Computed values

compound  space group  method  result  observed
NiAs-type iron(II) telluride  -  DFT (PBEsol)  ρ 8.822 g/cm^3; average nearest-neighbor distance 2.555 Å; lattice constant a 4.007 Å; c lattice constant 4.968 Å; average nearest-neighbor distance at the 8-coordinate Fe site 2.590 Å  a = 3.8, c = 5.651 Å (NiAs type, 298 K); FeTe (tetragonal, P4/nmm): density 6.8 g/cm³ (298 K)
ordered CdSi0.5Ge0.5PBi  C2, #5  r2SCAN meta-GGA  ρ 6.123 g/cm^3; average nearest-neighbor distance 2.482 Å; lattice constant a 8.566 Å; cell parameter along the b axis 11.84 Å; c lattice constant 5.886 Å; β (conventional cell) 133.0 degrees  -
PtAg5  P-6m2  r2SCAN meta-GGA  ρ 12.10 g/cm^3; average nearest-neighbor distance 2.852 Å; lattice constant a 2.852 Å; c lattice constant 14.31 Å; d_min(Pt–any atom) 2.852 Å  -
A15 Ta3Si  -  r2SCAN meta-GGA  ρ 14.31 g/cm^3; average nearest-neighbor distance 2.624 Å; lattice constant a 5.098 Å; average distance from Ta to its 14 nearest neighbors 2.962 Å  Ta3Si (PTi3 type, P42/n): density 14.11 g/cm³
CdAl2S4  I4/m  HSE06 hybrid DFT  ρ 2.970 g/cm^3; average nearest-neighbor distance 2.319 Å; lattice constant a 7.405 Å; c lattice constant 6.009 Å; average distance from Al to its 4 nearest neighbors 2.267 Å  CdAl2S4 (thiogallate, I-4): density 3.06 g/cm³
InZnGe  P4/nmm, #129  DFT (PBEsol)  ρ 7.034 g/cm^3; average nearest-neighbor distance 2.731 Å; average nearest-neighbor distance at the 8-coordinate Ge site 2.795 Å  -
NbS2Cl2  C2/m, #12  r2SCAN+D3(BJ)  ρ 3.501 g/cm^3; average nearest-neighbor distance 2.327 Å; lattice constant a 6.256 Å; cell parameter along the b axis 11.10 Å; c lattice constant 6.664 Å; β (conventional cell) 110.9 degrees  density 3.45 g/cm³ (monoclinic, X-ray density), a = 6.278, b = 11.091, c = 6.693 Å (crystal structure determination, on the paper's own axes)
Al4RhLaSi2  P4/mmm, #123  r2SCAN meta-GGA  ρ 4.645 g/cm^3; average nearest-neighbor distance 2.550 Å; lattice constant a 4.254 Å; c lattice constant 8.017 Å; average nearest-neighbor distance at the 16-coordinate La site 3.319 Å  -